Simulation summary

Compound & Symmetry & System & Method & Remark & Result & measured \\
\hline
(11-20) ilmenite cadmium metastannate surface & - & 11.0 Å film & PET-OMAD-S (machine-learned potential) & - & surface energy 1.2 J/m2 & - \\
zinc blende cadmium telluride & F-43m & - & DFT (PBE) & - & calculated widest gap near the Fermi level 0.850 eV; calculated gap between filled and empty levels 0.850 eV & band gap = 1.44 eV (cubic, direct) \\
MnNiZn2Te4 & Pmm2 & under +2% of biaxial strain in the (001) plane ({001} on the underlying tetragonal axes) & DFT (PBE) & doubtful: the moment doesn't fit the electron count, so bands are partly filled on this k-mesh & largest spin moment on one atom 4.047 μB & - \\
GaNbC2 & P63mc & neutral Ga vacancy, 32-atom cell & DFT (PBE) & - & mean outward shift of the defect site's first shell of neighbours 0.317 Å; largest shift of a host atom 0.663 Å & - \\
In2GaAl3Sb5As & Cm & - & DFT (PBEsol) & - & energy of mixing from In2GaAl3Sb6 and In2GaAl3As6 in the Cm structure 6.445 meV/atom & - \\
MoNi & - & (110) film, about 11 Å thick ({100} on the underlying cubic axes), with Pt for the outermost Ni & DFT (PBEsol) & - & calculated band gap 0.0 eV & - \\
Ga4Te2SeS & P3m1 & - & PBE+D3(BJ) & - & formation energy -0.4 eV/atom & - \\
KSnAs & P6_3mc & - & PET-MAD-S 1.6 (machine-learned potential) & - & volume 31 Å³/atom & volume = 31.21 Å³/atom (diffraction) \\
PdCuSn2 & Pnnm & - & DFT (PBE) & - & density of states within about 0.2 eV of the Fermi level 0.383 states/eV per atom & - \\
HfWO4 & Cmmm & (010) surface, 10.4 Å film & WC & doubtful: it includes the strain energy of another functional's geometry & surface energy 1.0 J/m2 & - \\
ScAl2Ga3As6 & P31m & Ti dopant on an Al site (TiAl), 1 in 6 & revPBE & doubtful: it includes the strain energy of another functional's geometry & substitution energy 0.9 eV & - \\
TaWMo & - & (100) film, about 8 Å thick (on the ordered crystal's own axes), with Nb for the outermost Mo & r2SCAN meta-GGA & - & density of states within about 0.2 eV of the Fermi level 1.013 states/eV per atom & - \\